Simulation summary

Calculations on scheelite-type CaMoO4 with AFQMC on cohesion (with the RPA's size correction) yield a cohesive energy by AFQMC of 5.88 eV per atom and a share of the cohesive energy that comes from correlation of 48.9 %. Calculations on NaCl with diffusion Monte Carlo on cohesion (with LDA's fixed nodes) yield a cohesive energy by diffusion Monte Carlo of 3.35 eV per atom. Measurements on it find a cohesive energy of 153 kcal/mol. Calculations on beta-Bi2O3 with derived from r2SCAN and from the RPA on formation and cohesion (on r2SCAN's orbitals) yield a disagreement between the RPA's formation energy and the functional's of 0.015 eV per atom. With r²SCAN, we obtain for ZrTi2H4 [Fd-3m, cubic] an energy of formation of -0.53 eV per atom. With r²SCAN, we obtain for an YAl3N4(110) slab [P-43m, cubic] a surface energy of 1.44 J/m². With derived from the RPA on the spins' coupling (on r2SCAN+U's orbitals), we obtain for Li2FeSiO4 [Pmn21] (remark: too small to rank the orders) a lead of the best antiparallel order over parallel spins by the RPA of 4 meV per magnetic atom. With r²SCAN, we obtain for a ZrNi4As2(201) slab [P42/mnm, tetragonal] a work function of 4.46 eV. With HSE06, we obtain for BaSe2S [P21] a calculated band gap of 2.08 eV. With r²SCAN, we obtain for beta-MnB a volume of 8.3 Å³ per atom. When MnB (Pnma) is measured, the volume is 8.59 Å³/atom (300 K, diffraction). Calculations on cubic antiperovskite Sr3BiN with HSE06 yield a bulk modulus in HSE06 of 47.1 GPa, a shear modulus in HSE06 of 40 GPa and a Young's modulus in HSE06 of 93 GPa. Calculations on Cs3AsS4 [I-43m, cubic] with r2SCAN+rVV10 yield a volume of 35.3 Å³ per atom. With r2SCAN+rVV10, we obtain for Ag2SnTeSe2 [Cc, monoclinic] a density of 5.91 g/cm³, an energy above competing phases of 47 meV/atom and a cohesive energy of 3.14 eV/atom. Calculations on ScVO3 [R-3, rhombohedral] (start: HSE06) with G₀W₀@HSE06 yield a band gap by G0W0 from HSE06 of 3.16 eV, a least direct gap within one spin by G0W0 from HSE06 of 3.22 eV, a splitting of the conduction edge between the spins by G0W0 from HSE06 of 0.84 eV and a splitting of the valence edge between the spins by G0W0 from HSE06 of 2.67 eV. Calculations on chalcopyrite MgSiP2 [I-42d] with DD-RSH-CAM yield a calculated band gap of 2.18 eV. In experiments on it, the band gap is 2.34 eV (chalcopyrite, UV-vis-NIR transmittance). Calculations on Ba2Bi2O2Te3 [C2/m] with r2SCAN+rVV10, quasi-harmonic to first order yield a mean linear thermal expansion at 300 K by r2SCAN of 15.4 10⁻⁶/K, a mean linear thermal expansion from 300 to 1000 K by r2SCAN of 15.7 10⁻⁶/K, a mean Grüneisen parameter at 300 K by r2SCAN of 1.25 and a thermal pressure coefficient at 300 K by r2SCAN of 1.62 MPa/K. Calculations on the (110) surface of Co8N [Fm-3m] with r²SCAN yield a surface energy of 2.27 J/m².